Computed values

Formula  Space group  System  Theory  Remark  Cell volume per atom [Å^3/atom]  experiment
YTi₂S₄I  P4/mmm, #123  -1% (001) biaxial strain  DFT (PBEsol)  -  24.1  -
B2 IrAl  Pm-3m  +1.5% biaxial strain in the (111) plane  DFT (PBEsol)  -  13.7  -
Ag₃In₂Sn₂ intermetallic  I4mm, #107  -1% (001) biaxial strain  DFT (PBEsol)  -  21.4  -
WOBr2I2  P-1  P-1 order with 71% unlike pairs  r2SCAN+rVV10  -  29.0  -
Pb₂SiGe₂  Cm, #8  +1% axial strain in the [100] direction  r2SCAN meta-GGA  -  28.9  -
TaTiWMo₅ intermetallic  I4mm, #107  -  r2SCAN meta-GGA  -  15.9  -
AgBiTe2  R3m  -  r2SCAN+D3(BJ)  doubtful: it relaxed to a cell whose proportions differ from the given one's by over 8%  36.8  AgBiTe2 (P-3m1): volume = 29.89 Å³/atom (diffraction)
hafnium tungsten silicide HfWSi  P6̄2m, #189  -  optPBE-vdW  -  16.7  -
gallium aluminum phosphide Ga₂AlP₃  Cm, #8  at 3 GPa  CHGNet 0.3.0 (machine-learned potential)  -  20.1  -
B7N3P3As  Imm2  +1.6% uniaxial strain along [001]  r2SCAN meta-GGA  -  9.4  -
W₂MoSiC₄  P3m1, #156  -2% (0001) biaxial strain  r2SCAN meta-GGA  -  11.8  -
zinc telluride ZnTe  P6₄22, #181  -  PBE0  -  26.0  ZnTe (F-43m): volume = 28.22 Å³/atom (diffraction)